crystal; symmetry; case; theory; remark; result; experiment
Cd2Zn2SeTe3; No. 115; Br-on-Te substitution (next to 4 Cd), 1-in-12 replacement; HSE06 hybrid DFT; -; "computed widest band gap in the vicinity of the Fermi level 1.391 eV; computed energy gap between occupied and unoccupied states 0.000 eV"; -
Cd8S7Se; Pmm2; -; HSE06 hybrid DFT; -; "computed widest band gap in the vicinity of the Fermi level 1.940 eV; computed energy gap between occupied and unoccupied states 1.940 eV"; -
zinc-blende ZnSe; F-43m; C substituting for Se, 1 in 16; HSE06 hybrid DFT; -; "computed widest band gap in the vicinity of the Fermi level 2.214 eV; computed energy gap between occupied and unoccupied states 0.000 eV"; undoped ZnSe (F-43m): band gap = 2.67 eV (300 K, direct)
MnSbS2Cl; No. 62; P-on-S substitution (5-fold site), 1-in-16 replacement; revPBE0; not the ground state; "computed widest band gap in the vicinity of the Fermi level 1.572 eV; computed energy gap between occupied and unoccupied states 0.819 eV; net spin magnetic moment per cell 39 μB; largest atomic spin magnetic moment 4.591 μB"; -
Au2BrI; -; S-on-I substitution in a sheet, 1-in-9 replacement; HSE06 hybrid DFT; -; "computed widest band gap in the vicinity of the Fermi level 2.127 eV; net spin magnetic moment per cell 0.999 μB; largest atomic spin magnetic moment 0.460 μB"; -
CdO (cadmium monoxide); No. 87; -; LAK; -; "computed widest band gap in the vicinity of the Fermi level 0.575 eV; computed energy gap between occupied and unoccupied states 0.575 eV"; CdO (Fm-3m): band gap = 0.8 eV
Al2BPAs2; No. 156; Zn-on-Al substitution (next to 3 As and 1 P), 1-in-8 replacement; HSE06 hybrid DFT; -; "computed widest band gap in the vicinity of the Fermi level 0.913 eV; computed energy gap between occupied and unoccupied states 0.000 eV"; -
KIO3 (potassium iodate); No. 146; Cl-on-O substitution (site 2 of 4), 1-in-24 replacement; HSE06 hybrid DFT; doubtful: the k-mesh, or the interpolation on it, may be too coarse; computed widest band gap in the vicinity of the Fermi level 2.120 eV; undoped KIO3 (P1): optical gap = 4.02 eV (single crystal, 298 K, optical absorption edge)
Sr2CN2ClBr; No. 8; S-on-Cl substitution, 1-in-6 replacement; DFT-LDA; -; "computed widest band gap in the vicinity of the Fermi level 3.357 eV; computed energy gap between occupied and unoccupied states 0.083 eV"; -
AlBNP; No. 156; Zn-on-B substitution, 1-in-9 replacement; HSE06 hybrid DFT; -; "computed widest band gap in the vicinity of the Fermi level 1.555 eV; computed energy gap between occupied and unoccupied states 0.000 eV"; -
Ga3Al2PAs4; No. 1; -; HSE06 hybrid DFT; -; "computed widest band gap in the vicinity of the Fermi level 2.042 eV; computed energy gap between occupied and unoccupied states 2.042 eV"; -
monazite-type CaSeO4; P21/c; neutral O vacancy (site 1 of 4), 24-atom cell; B3LYP; -; "computed widest band gap in the vicinity of the Fermi level 5.261 eV; computed energy gap between occupied and unoccupied states 5.261 eV"; -
Sn2S3 (ditin trisulfide); -; neutral Sn vacancy (6-fold site) in a sheet, 30-atom supercell; TPSS; -; "computed widest band gap in the vicinity of the Fermi level 1.495 eV; computed energy gap between occupied and unoccupied states 1.495 eV"; -
AgAlGeO4; No. 82; Pb-on-Al substitution, 1-in-5 replacement; r2SCAN meta-GGA; -; "computed widest band gap in the vicinity of the Fermi level 1.449 eV; computed energy gap between occupied and unoccupied states 0.118 eV"; -
Ga2AlN2P; No. 44; neutral Al vacancy, 30-atom supercell; DFT-LDA; doubtful; computed widest band gap in the vicinity of the Fermi level 0.541 eV; -
La2ZnO4; No. 2; Se-on-O substitution (site 4 of 4), 1-in-16 replacement; HSE06 hybrid DFT; -; "computed widest band gap in the vicinity of the Fermi level 4.038 eV; computed energy gap between occupied and unoccupied states 4.038 eV"; -
Ga3Se2S; P3m1; Bi substituting for S (site 2 of 2), 1 in 6; r2SCAN+D3(BJ); -; "computed widest band gap in the vicinity of the Fermi level 1.156 eV; computed energy gap between occupied and unoccupied states 0.000 eV"; -
SrHfV2O8; No. 2; -; HSE06 hybrid DFT; -; "computed widest band gap in the vicinity of the Fermi level 4.695 eV; computed energy gap between occupied and unoccupied states 4.695 eV"; -
MgCd5S6; No. 146; -; DD-PBE0; -; "computed widest band gap in the vicinity of the Fermi level 2.828 eV; computed energy gap between occupied and unoccupied states 2.828 eV"; -
Sc5In2AlN8; No. 21; neutral Al on the In site, 48-atom supercell; evGW@r2SCAN; -; "computed widest band gap in the vicinity of the Fermi level 2.211 eV; computed energy gap between occupied and unoccupied states 2.211 eV"; -
CsCaP; No. 129; -; HSE06 hybrid DFT; -; "computed widest band gap in the vicinity of the Fermi level 2.401 eV; computed energy gap between occupied and unoccupied states 2.401 eV"; -
Al6P2AsSb3; P3m1; neutral P-on-As antisite, 48-atom cell; vdW-DF3-opt2; -; "computed widest band gap in the vicinity of the Fermi level 0.228 eV; computed energy gap between occupied and unoccupied states 0.228 eV"; -
La3CoGaS7; No. 173; neutral S vacancy (site 3 of 3), 24-atom supercell; HSE06 hybrid DFT; -; "computed widest band gap in the vicinity of the Fermi level 1.294 eV; computed energy gap between occupied and unoccupied states 1.294 eV; net spin magnetic moment per cell 6 μB; largest atomic spin magnetic moment 2.614 μB"; -
YSc2InN4; No. 12; Zr-on-Y substitution, 1-in-4 replacement; HSE06 hybrid DFT; -; "computed widest band gap in the vicinity of the Fermi level 1.676 eV; computed energy gap between occupied and unoccupied states 0.000 eV"; -
Cd4S3Se; No. 156; -; r2SCAN meta-GGA; -; "computed widest band gap in the vicinity of the Fermi level 1.257 eV; computed energy gap between occupied and unoccupied states 1.257 eV"; -
monoclinic double perovskite Sr2CaMoO6; -; vanadium-on-Mo substitution, 1-in-4 replacement; r2SCAN0; -; "computed widest band gap in the vicinity of the Fermi level 2.522 eV; computed energy gap between occupied and unoccupied states 1.857 eV; net spin magnetic moment per cell 1 μB; largest atomic spin magnetic moment 0.286 μB"; undoped Sr2CaMoO6 (P21/c): band gap = 2.7 eV (powder, diffuse reflectance)
Sr2PtNiO6; No. 148; -; HSE06 hybrid DFT; -; "computed widest band gap in the vicinity of the Fermi level 0.758 eV; computed energy gap between occupied and unoccupied states 0.758 eV"; -
Pb7Se4Te3; No. 8; -; HSE06 hybrid DFT; -; "computed widest band gap in the vicinity of the Fermi level 0.809 eV; computed energy gap between occupied and unoccupied states 0.809 eV"; -
In4Ga3Sb7; No. 119; Al-on-Ga substitution (site 2 of 2), 1-in-6 replacement; HSE06 hybrid DFT; -; "computed widest band gap in the vicinity of the Fermi level 0.431 eV; computed energy gap between occupied and unoccupied states 0.431 eV"; -
NaBS2 (sodium metathioborate); No. 167; -; r2SCAN+D3(BJ); -; "computed widest band gap in the vicinity of the Fermi level 2.748 eV; computed energy gap between occupied and unoccupied states 2.748 eV"; -
CdZn4Se2Te3; No. 8; -; HSE06 hybrid DFT; -; "computed widest band gap in the vicinity of the Fermi level 1.763 eV; computed energy gap between occupied and unoccupied states 1.763 eV"; -
Na2YBiTe4; No. 10; -; rSCAN; -; "computed widest band gap in the vicinity of the Fermi level 1.699 eV; computed energy gap between occupied and unoccupied states 1.699 eV"; -